Task: estimate the MGGAC result for Sb<sub>2</sub>Sc<sub>3</sub>Se (space group Immm, no. 71).
Answer: DOS within ~0.2 eV of E<sub>F</sub> 0.355 states/eV per atom

Task: estimate the SevenNet-l3i5 (machine-learned potential) result for AgCuS<sub>4</sub>Sb<sub>2</sub> (space group I-42m, no. 121) (remark: without LO-TO splitting).
Answer: highest optical phonon frequency at Γ 263 cm⁻¹

Task: estimate the DFT (r2SCAN) result for NiSi2 (space group Fm-3m) (+2.25% shear strain between [110] and [001]).
Answer: mean NN distance 2.318 Å, shortest Ni–neighbor distance in the first coordination shell 2.318 Å and d<sub>max</sub> from Ni to its first coordination shell 2.345 Å

Task: estimate the DFT (r2SCAN) result for Zn5Se3STe (space group Cm).
Answer: calculated lowest direct bandgap 1.502 eV

Q: What does DFT (PBEsol) give for paramontroseite VO2 (space group Pnma) (+2.4% biaxial strain in the (010) plane)?
A: The cell volume per atom is 11 Å³/atom.
In experiments on unstrained VO2 (Pnma), the volume is 11.21 Å³/atom (diffraction).

Task: estimate the DFT (LDA) result for nickel monosilicide (NiSi) (space group Pmmn, no. 59).
Answer: min. optical phonon freq. at Γ (imag. as negative) 182.2 cm⁻¹

Task: estimate the PET-MAD-S 1.6 (machine-learned potential) result for BeCdZn2S4 (space group Cm).
Answer: min. optical phonon freq. at Γ (imag. as negative) 57.29 cm⁻¹

Task: estimate the PET-MAD-S 1.6 (machine-learned potential) result for Al<sub>4</sub>As<sub>3</sub>Ga<sub>2</sub>N<sub>3</sub> (space group Cm, no. 8) (+0.8% uniaxial strain parallel to [100]) (remark: without LO-TO splitting).
Answer: highest optical phonon frequency at Γ 693 cm⁻¹

Task: estimate the QSGW result for KAsF4 (space group C2).
Answer: calculated lowest direct bandgap 9.847 eV

Task: estimate the DFT (LDA) result for ReRh2 (space group Immm).
Answer: DOS within ~0.2 eV of E<sub>F</sub> 0.913 states/eV per atom and avg. Fermi velocity v<sub>F</sub> 4.462 10⁵ m/s

Task: estimate the PET-OMAD-S (machine-learned potential) result for Ni<sub>3</sub>PtSi<sub>8</sub> (space group Pm-3m, no. 221).
Answer: VRH shear modulus G 36.21 GPa, E<sub>VRH</sub> 100.5 GPa, maximum phonon frequency at Γ (simulation cell) 414.3 cm⁻¹, excess enthalpy over a mechanical mixture of Fm-3m NiSi<sub>2</sub> and Fm-3m PtSi<sub>2</sub> 15.33 meV/atom, Hill-averaged Poisson ratio 0.388 and longitudinal sound velocity v<sub>l</sub> (polycrystalline) 5.765 km s⁻¹

Task: estimate the mBEEF result for caesium tellurate (Cs<sub>2</sub>TeO<sub>4</sub>) (space group I4/mmm, no. 139) (remark: doubtful).
Answer: effective mass of electrons 0.82 mₑ

Task: estimate the BLYP result for Fe2Co3Pd (space group P4mm).
Answer: DOS within ~0.2 eV of E<sub>F</sub> 1.130 states/eV per atom, electron spin polarization in an energy window around E<sub>F</sub> -76.49 % and maximum spin magnetic moment on a single atom 2.783 Bohr magnetons

Q: What does Stillinger-Weber (force field) give for S<sub>2</sub>SeZn<sub>3</sub> (space group P6<sub>3</sub>mc, no. 186)?
A: The cell volume per atom is 21 Å³/atom.

Task: estimate the hybrid DFT (HSE06) result for ordered Cs<sub>1.5</sub>K<sub>0.5</sub>AgSb (space group Pm, no. 6).
Answer: K–neighbour distance averaged over the 15 closest atoms 4.186 Å and Cs–neighbour distance averaged over the 15 closest atoms 4.170 Å

Task: estimate the r2SCAN+rVV10 result for MgAlGaO4 (space group Cmc21).
Answer: excess enthalpy over a mechanical mixture of Cmcm MgAl<sub>2</sub>O<sub>4</sub> and Cmcm MgGa<sub>2</sub>O<sub>4</sub> 5.977 meV/atom

Task: estimate the rVV10 result for GaSe (space group Cm).
Answer: lattice parameter a 6.661 Å, cell parameter along the b axis 3.848 Å, length of lattice vector c 8.303 Å, ρ<sub>calc</sub> 4.817 g/cc, mean NN distance 2.496 Å and Se–neighbour distance averaged over the 3 closest atoms 2.514 Å
In the lab, GaSe (hexagonal (lamellar)) shows a density of 5.01 g/cm³.

Task: estimate the DFT (r2SCAN) result for antimonic oxide (Sb<sub>2</sub>O<sub>5</sub>) (space group Fdd2, no. 43) ((001)-plane biaxial strain: +2%, cell clamped out of plane).
Answer: min. optical phonon freq. at Γ (imag. as negative) 79.02 cm⁻¹, average high-frequency dielectric constant 3.978 and isotropically averaged refractive index n(λ → ∞) 1.994
In the lab, unstrained Sb2O5 (phase not stated) shows a refractive index of 2 (mean index).

Task: estimate the optB88-vdW result for WOF3 (space group Cmcm).
Answer: DOS within ~0.2 eV of E<sub>F</sub> 0.845 states/eV per atom

Q: What does hybrid DFT (HSE06) give for CdSc2InN (space group P4/mmm)?
A: The min. optical phonon freq. at Γ (imag. as negative) is 73.02 cm⁻¹.

Q: What does hybrid DFT (HSE06) give for LiO<sub>4</sub>RbW (space group I-4, no. 82) (-2.4% uniaxial strain parallel to [001])?
A: The calculated E<sub>g</sub> is 6.4 eV.

Task: estimate the DFT (LDA) result for AlW (space group P4/nmm, no. 129).
Answer: cell volume per atom 15 Å³/atom

Task: estimate the hybrid DFT (HSE06) result for Ag<sub>3</sub>LiS<sub>2</sub> (space group R-3m, no. 166).
Answer: calculated lowest direct bandgap 3.353 eV

Q: What does DFT (r2SCAN) give for CuNbZn (space group P-6m2, no. 187) (keeping the NbIrZn lattice)?
A: The room-temperature resistivity is 54 μΩ cm.

Task: estimate the r2SCAN+D3(BJ) result for As<sub>4</sub>Ga<sub>4</sub>HgS (space group R3m, no. 160).
Answer: direction-averaged hole mass m<sub>h</sub> (harmonic mean) 0.125 mₑ

Q: What does DFT (r2SCAN) give for ordered Cd<sub>0.6</sub>Hg<sub>0.4</sub>S<sub>0.6</sub>Se<sub>0.4</sub> (space group R3m, no. 160)?
A: The E<sub>f</sub> is -0.6 eV atom⁻¹.

Task: estimate the HISS result for MgHgIrCu3 (space group R3m).
Answer: cell volume per atom 15 Å³/atom

Task: estimate the SevenNet-0 (machine-learned potential) result for Pt3Ni2Au (space group P4/mmm) (at 5 GPa).
Answer: cell volume per atom 14 Å³/atom

Task: estimate the DFT (r2SCAN) result for Ba2Zn3 (space group Immm) (on the lattice of Ca2Zn3).
Answer: mean NN distance 2.808 Å and ⟨d<sub>NN</sub>⟩ (Ba site, 15-fold coordination) 3.406 Å

Q: What does DFT (PBEsol) give for Si4GeC3 (space group P-43m) (+0.8% biaxial strain in the (001) plane)?
A: The cell volume per atom is 13 Å³/atom.

Task: estimate the hybrid DFT (HSE06) result for ordered Cd<sub>0.6</sub>Hg<sub>0.4</sub>S (space group I-4m2, no. 119).
Answer: cell volume per atom 26 Å³/atom

Task: estimate the DFT (LDA) result for Co<sub>2</sub>Sb<sub>2</sub>Ta (space group P-3m1, no. 164).
Answer: DOS within ~0.2 eV of E<sub>F</sub> 0.659 states/eV per atom